Computed values

1. Ba<sub>3</sub>MgTa<sub>2</sub>O<sub>9</sub> (barium magnesium tantalum oxide) (P-3m1): HSE06, corrected for spin-orbit coupling computed E<sub>g</sub>^dir 4.98 eV
2. CuInTe2 (I-42d): r2SCAN+D3 computed E<sub>g</sub>^dir 0.49 eV [measured: band gap 0.95 eV]
3. zinc-blende BAs: PBE+D3 computed E<sub>g</sub>^dir 3.29 eV [measured: smallest direct gap 4.12 eV (zinc blende, 300 K, spectroscopic ellipsometry)]
4. Cs<sub>2</sub>SnI<sub>6</sub> (cesium tin iodide) (Fm-3m), using the r2SCAN-rVV10 relaxed structure: G₀W₀@HSE06 computed E<sub>g</sub>^dir 1.77 eV
5. YCd<sub>4</sub>O(BO<sub>3</sub>)<sub>3</sub> (Cm): HSEsol computed E<sub>g</sub>^dir 3.93 eV
6. LiSrAl<sub>3</sub>N<sub>4</sub> (lithium strontium aluminum nitride) (P-1): HSE computed E<sub>g</sub>^dir 4.40 eV
7. BaMnF<sub>4</sub> (barium manganese fluoride) (Cmc2<sub>1</sub>): vdW-DF-cx computed E<sub>g</sub>^dir 2.81 eV
8. paramelaconite (Cu<sub>4</sub>O<sub>3</sub>): HSEsol computed E<sub>g</sub>^dir 2.47 eV [measured: Cu4O3 (paramelaconite, I41/amd): smallest direct gap 1.37 eV (film, 300 K, UV-Vis-NIR transmission and reflectance)]